Fe2P-type GePt2 was studied in rSCAN (remark: doubtful: it includes the strain energy of another functional's geometry), where its ΔE_f equals -0.37 eV atom⁻¹. Within PBE+D3(BJ)-ATM, In2SSe (P-3m1) is found to have a ΔE_f of -0.53 eV atom⁻¹. Within SevenNet-0 (machine-learned potential), a sheet of PdPtSTe (R3m) (1 layer) (remark: doubtful: it includes the strain energy of another functional's geometry) is found to have a ΔE_f of -0.30 eV atom⁻¹. Ba3BiNa3P2 (P-6) was studied in LDA, where its ΔE_f equals -0.88 eV atom⁻¹. Within PBE, CsCl-type cesium bromide (remark: doubtful: it includes the strain energy of another functional's geometry) is found to have a ΔE_f of -1.81 eV atom⁻¹. Experiment gives CsBr (Pm-3m) a formation enthalpy of -392 kJ/mol (cubic). AlIn2N4Sc (Cm) was studied in r²SCAN (remark: doubtful: it includes the strain energy of another functional's geometry), where its ΔE_f equals -0.85 eV atom⁻¹. Within WC, gallium nitride (remark: doubtful: it includes the strain energy of another functional's geometry) is found to have a ΔE_f of -0.73 eV atom⁻¹. In experiments on GaN (P63mc), the formation enthalpy is -130 kJ/mol, or -0.67 eV per atom (a quantity whose measured values have been debated). Within r²SCAN, GeHfO8TiZr (P2) (remark: doubtful: it includes the strain energy of another functional's geometry) is found to have a ΔE_f of -3.14 eV atom⁻¹. Al5Ni2 (C2/m) was studied in PET-OMat-S (machine-learned potential), where its ΔE_f equals -0.33 eV atom⁻¹. Within PBEsol+D3, Lu2S3 (R-3c) is found to have a ΔE_f of -2.19 eV atom⁻¹. A sheet of Mo2SSe6TeW2 was studied in PBEsol, where its ΔE_f equals -0.61 eV atom⁻¹. MoS3TeW (Pm) was studied in PET-OMat-S+D3(BJ) (machine-learned potential), where its ΔE_f equals -0.76 eV atom⁻¹. Within rev-vdW-DF2, Sn2SSe3 (Pc) is found to have a ΔE_f of -0.38 eV atom⁻¹. PbSSnTe (R3m) was studied in PW91 (remark: doubtful: it includes the strain energy of another functional's geometry), where its ΔE_f equals -0.40 eV atom⁻¹. GeHfN8Si3Sn (Pm) was studied in PET-OMAD-S (machine-learned potential), where its ΔE_f equals -0.81 eV atom⁻¹. Within PBE, MoSi6W2 (C2/m) is found to have a ΔE_f of -0.39 eV atom⁻¹. Within MS2, AsBr2ClSb2 (Pmn21) (remark: doubtful: it includes the strain energy of another functional's geometry) is found to have a ΔE_f of -0.33 eV atom⁻¹. Cs8BaPbBr12 (R-3) was studied in r²SCAN (remark: doubtful: it includes the strain energy of another functional's geometry), where its ΔE_f equals -2.08 eV atom⁻¹. AlAs3GaIn (P3m1) was studied in LDA (remark: doubtful: it includes the strain energy of another functional's geometry), where its ΔE_f equals -0.30 eV atom⁻¹. Bi4Sb4SeS5Te6 (Pm) was studied in PET-OMAD-S+D3(BJ) (machine-learned potential), where its ΔE_f equals -0.31 eV atom⁻¹. Within optB88-vdW, BiSbSeTe2 (P2/m) is found to have a ΔE_f of -0.27 eV atom⁻¹. Within PBEsol, CaIn (I4/mmm) is found to have a ΔE_f of -0.51 eV atom⁻¹. Within r²SCAN, MoS4Se2Te2W3 (Pm) (remark: doubtful: it includes the strain energy of another functional's geometry) is found to have a ΔE_f of -0.66 eV atom⁻¹. Ge4OS3 (Pm) was studied in rev-vdW-DF2, where its ΔE_f equals -0.56 eV atom⁻¹. Cd2Mg3Se6Zn (Cm) was studied in LDA, where its ΔE_f equals -0.88 eV atom⁻¹. CaHF (F-43m) was studied in SevenNet-l3i5 (machine-learned potential), where its ΔE_f equals -2.24 eV atom⁻¹. InAlBi2 (R-3m) was studied in rev-vdW-DF2 (remark: doubtful: it includes the strain energy of another functional's geometry), where its ΔE_f equals 0.11 eV atom⁻¹. Within r²SCAN, CdMgO8S2 (Amm2) is found to have a ΔE_f of -1.83 eV atom⁻¹. Within PBE, Ga3InTe4 (I422) is found to have a ΔE_f of -0.27 eV atom⁻¹. A sheet of VCrBr6 was studied in PBE (remark: doubtful), where its ΔE_f equals -0.96 eV atom⁻¹. Within LDA, barium chloride (Pnma) is found to have a ΔE_f of -2.82 eV atom⁻¹. Measurements on BaCl2 (Pnma) find a formation enthalpy of -858.6 kJ/mol (α, 298.15 K, solution calorimetry). Within rVV10, Ga2TeSe (R3m) is found to have a ΔE_f of -0.42 eV atom⁻¹.